DFT results

According to MACE-MPA-0 (machine-learned potential), C₄NbTa₂TiV₂ (Pm) has a bulk modulus of 253 GPa.
According to r2SCAN, a two-dimensional crystal of Ga₃SSeTe has an electron affinity of 3.7 eV.
At the LDA level, h-BN (P6₃/mmc) (+1% [112̄0] uniaxial strain) shows an energy relative to the unstrained cell of 2.318 meV/atom and a uniaxial stress, positive in tension of 8.640 GPa.
At the PBEsol level, MoRu₉ (P6̄m2) (-0.5% (0001) biaxial strain) shows a calculated band gap of 0.0 eV.
At the PW91 level, MnO₂ (Fd3̄m) shows a largest spin moment on one atom of 2.826 μB. Experimentally, MnO2 (rutile, P42/mnm) has an ordered moment of 2.34 μB (for Mn, neutron scattering).
According to PBE+D3(BJ), ordered W₀.₇₅Mo₀.₂₅S₂ (Pmm2) (-1% (010) biaxial strain) has a lattice constant a of 3.121 Å, a lattice constant b of 12.16 Å, a lattice constant c of 5.406 Å, a density of 7.318 g/cm³, a mean distance to the nearest neighbour of 2.398 Å and a shortest distance from W to its first shell of neighbours of 2.394 Å.
At the PET-OMat-S+D3(BJ) (machine-learned potential) level, Ba₂O₆TiZr (P4/mmm) (+1% (100) biaxial strain) shows a volume of 14 Å³/atom.
According to r2SCAN, calcite LuBO3 (R-3c) (+2% biaxial strain in the (0001) plane, other dimensions held) has a hole mass (harmonic mean over directions) of 1.401 m_e and a mean in-plane stress, positive in tension of 7.896 GPa.
According to LDA, a two-dimensional crystal of Br₄Cr₄OS₃ (biaxially strained in plane by +1%) (remark: doubtful) has an electron affinity of 5.5 eV.
According to PBEsol, Hf2N2O (P-3m1) has a volume of 12 Å³/atom.
At the HSE06@PBE level, Br₂ITl₃ (P6̄m2) (+1% [0001] uniaxial strain) shows a calculated band gap of 2.2 eV.
At the PBEsol level, O₄OsSrZn (I4mm) (1.5 GPa) shows a volume of 13 Å³/atom.